First-principles data

LaMo2Si2C in P4/mmm, +0.8% uniaxial deformation along [110] by HSE => computed E_g 0.00 eV
InGaS2 in R3m, -0.5% uniaxial strain along [0001] by HSE12 => computed E_g 2.28 eV
Tl2HSeBr in P21/m, +2.4% biaxial strain in the (001) plane, other dimensions held by DFT-LDA => computed E_g 1.42 eV
Y4Te3Se4 in C2/m by GGA-PBEsol => computed E_g 1.20 eV
calcite-type cadmium carbonate, at 6 GPa by HSE => computed E_g 4.75 eV
Cr3WSb8 in P422, -3.6% equibiaxial strain in (110) by HSE => computed E_g 0.00 eV
CuAu-type copper indium sulfide by r²SCAN => computed E_g 0.37 eV [experiment: CuInS2 (chalcopyrite, I-42d): band gap = 1.5 eV]
Cu3WAs2 in P-4m2, lattice fixed to that of CrCu3As2 by DFT-LDA => computed E_g 0.00 eV
YSi2NbO8 in I-4m2, on the lattice of LaSi2NbO8 by r²SCAN => computed E_g 2.72 eV
ordered Cd0.5Hg0.5S in P-4m2, at 2 GPa by M06-HF => computed E_g 5.83 eV
GaAl2N3 in Imm2 by DD-RSH-CAM => computed E_g 5.36 eV [experiment: GaAl2N3 (alloy, P63mc): band gap = 4.87 eV (film, optical transmittance and reflectance)]
Sr2Ni2Ru2Si3Ge in C2 by HSE12s+SOC => computed E_g 0.00 eV
2H-SiC in P63mc by DD-RSH-CAM => computed E_g 3.42 eV [experiment: band gap = 3.2 eV (2H)]
ZnCd3SSe2Te in Cm, +1% uniaxial strain along [010] by r²SCAN => computed E_g 0.97 eV
ordered Cd0.2Zn0.8Te in R3m by GGA-PBEsol => computed E_g 0.90 eV
CaAlGa3O7 in P1 by GGA-PBEsol => computed E_g 2.98 eV
aluminum diboride in P6/mmm, +1% strain along the [0001] axis, no transverse cell relaxation by HSE => computed E_g 0.00 eV
Sc3WRu4 in P4/mmm by HSE12 => computed E_g 0.00 eV
4H-elemental silver in P63/mmc, +2% equibiaxial strain in (0001) by TPSS => computed E_g 0.00 eV [experiment: unstrained Ag (Fm-3m): band gap = 0 eV (a metal, no gap)]
MgV4InN2 in P-6m2 by PBEsol+DMFT => computed E_g 0.00 eV
Sr2Ru2NiIrAs4 in C222 by HSE => computed E_g 0.00 eV
cadmium germanium nitride in I-42d, +1.6% equibiaxial strain in (001) by DD-r2SCANH => computed E_g 2.04 eV
MoWO5 in Amm2 by HISS+SOC => computed E_g 0.00 eV
KTaF6 in R-3m by evGW@r2SCAN => computed E_g 12.33 eV
K2CsOI in P4/mmm by HSE12s => computed E_g 1.73 eV
Ta2WNbC2 in Pm by HSE => computed E_g 0.00 eV
PN2F5 in P1, at 1.5 GPa by vdW-DF2 => computed E_g 6.90 eV
HfPdCuSn2 in I-4m2 by vdW-DF-cx => computed E_g 0.00 eV
γ-Ge3N4 in Fd-3m by GW (G0W0@HSE06) => computed E_g 3.63 eV
MnTlAl2 in I4/mmm by HSE (remark: not the ground state) => computed E_g 0.00 eV
aluminum nitride in P42/mnm, -1% equibiaxial strain in (110) by TASK => computed E_g 5.61 eV [experiment: unstrained AlN (wurtzite, P63mc): band gap = 6.2 eV (298 K)]
PbS in P21/m by DD-RSH-CAM => computed E_g 1.47 eV [experiment: PbS (Fm-3m): band gap = 0.41 eV (powder, diffuse reflectance)]